{"formula": "BeCdNCl", "sg": "P3m1, No. 156", "xc": "WC", "remark": "doubtful", "wavenumber of the lowest-lying optical phonon at the Brillouin zone centre (negative if imaginary) [cm-1]": -145.0}
{"formula": "W2PtNi", "sg": "Pmmm, No. 47", "case": "+1.5% equibiaxial strain in (001)", "xc": "PET-OMat-S (machine-learned potential)", "volume [A^3/atom]": 14.9}
{"formula": "HfTiN2", "sg": "P4/mmm", "case": "+1.5% biaxial strain in the (001) plane", "xc": "PET-OMat-S (machine-learned potential)", "energy difference ΔE with respect to the unstrained lattice [meV atom⁻¹]": 8.512, "avg. in-plane stress (+ = tension) [GPa]": 8.168}
{"formula": "ordered PbS0.6Te0.4", "sg": "R-3m, No. 166", "xc": "GGA-PBEsol", "a [Å]": 4.324, "c-axis length [Å]": 52.90, "crystal density [g cm⁻³]": 8.067, "mean nearest-neighbor separation [Å]": 3.015, "minimum distance from Te to its nearest neighbors [Å]": 3.188, "distance from Te to its farthest first-shell neighbor [Å]": 3.191}
{"formula": "Sc2InGaO6", "sg": "R3, No. 146", "case": "-2.4% strain applied along the [11-20] axis", "xc": "GGA-PBEsol", "volume [A^3/atom]": 11.3}
{"formula": "Ni", "sg": "Fm-3m, No. 225", "xc": "revPBE", "D(E) averaged from about 0.2 eV below to about 0.2 eV above E_F [states/eV per atom]": 1.726, "average electron speed at the Fermi level [10⁵ m/s]": 2.732, "degree of spin polarisation around E_F [%]": -79.88, "Hill shear modulus [GPa]": 89.22, "VRH Young's modulus [GPa]": 230.0, "elastic stiffness coefficient c11 [GPa]": 256.3, "measured": "shear modulus = 80 GPa, Young's modulus = 199.5 GPa (soft), C11 = 246.5 GPa (single crystal, 293 K, adiabatic)"}
{"formula": "wurtzite InN", "sg": "P63mc", "case": "-3% biaxial strain in the (10-10) plane, other dimensions held", "xc": "PET-OMat-S (machine-learned potential)", "remark": "without LO-TO splitting", "highest phonon wavenumber at q = 0 (without LO–TO splitting) [cm-1]": 586, "measured": "InN (F-43m): highest zone-centre phonon = 457 cm⁻¹ (film, Raman scattering)"}
{"formula": "IrRuSi2", "sg": "Pmn21", "xc": "DFT-LDA", "D(E) averaged from about 0.2 eV below to about 0.2 eV above E_F [states/eV per atom]": 0.336}